At the PBE+D3 level, LuNiSi$_3$ (space group #65) shows a formation energy of -0.73 eV/atom.
According to HSE06, corrected for spin-orbit coupling, iridarsenite (iridium diarsenide) (space group #14) has a computed band gap of 1.39 eV. When it is measured, the optical gap is 1.0 eV (298 K, approximate).
At the LAK level, FeAl2O4 (space group Fd-3m) shows a volume of 9.8 Å³/atom. Experiment gives it a volume of 9.69 Å³/atom (diffraction).
At the GGA-PBEsol level, AgI (space group F-43m) shows a formation energy of -0.19 eV/atom. Experimentally, it has a formation enthalpy of -14.91 kcal/mol (zinc blende (γ)).
At the HSE level, Y5Sn3 (space group P63/mcm) shows a formation energy of -0.88 eV/atom. As measured, Y5Sn3 (P63/mcm) has a formation enthalpy of -582.4 kJ/mol (calorimetry).
At the PBE+U level, calcite-type vanadium borate shows a volume of 9.3 Å³/atom. Experiment gives it a volume of 8.64 Å³/atom (diffraction).
According to vdW-DF2, orthorhombic antimony triselenide (space group #62) has a lattice constant a of 12.883 Å, a lattice constant b of 4.184 Å and a lattice constant c of 12.195 Å. In the lab, it shows a = 11.775, b = 3.975, c = 11.626 Å (orthorhombic, 300 K, Pnma setting, powder XRD, on the paper's own axes).
At the rVV10 level, HoN (space group Fm-3m) shows a lattice constant a of 4.910 Å. In experiments on HoN (Fm-3m), a = 4.874 Å (NaCl type).
According to vdW-DF2, tungsten tetraboride (space group #194) has an isotropic shear modulus of 172 GPa, an isotropic Young's modulus of 426 GPa, an isotropic Poisson's ratio of 0.235, an elastic constant C11 of 506 GPa, an elastic constant C12 of 102 GPa and an elastic constant C13 of 92.4 GPa.
At the r²SCAN level, skutterudite cobalt triarsenide shows a volume of 17.3 Å³/atom. Experiment gives it a volume of 17.20 Å³/atom (diffraction).
At the r²SCAN+rVV10 level, Cs$_2$CdSn$_3$Se$_8$ (space group #19) shows a lattice constant a of 7.962 Å, a lattice constant b of 12.670 Å and a lattice constant c of 18.559 Å. Experiment gives it a = 7.934, b = 12.734, c = 18.539 Å (293 K, diffraction, on the paper's own axes).
According to LDA, marcasite-type ruthenium diarsenide has a formation energy of -0.43 eV/atom.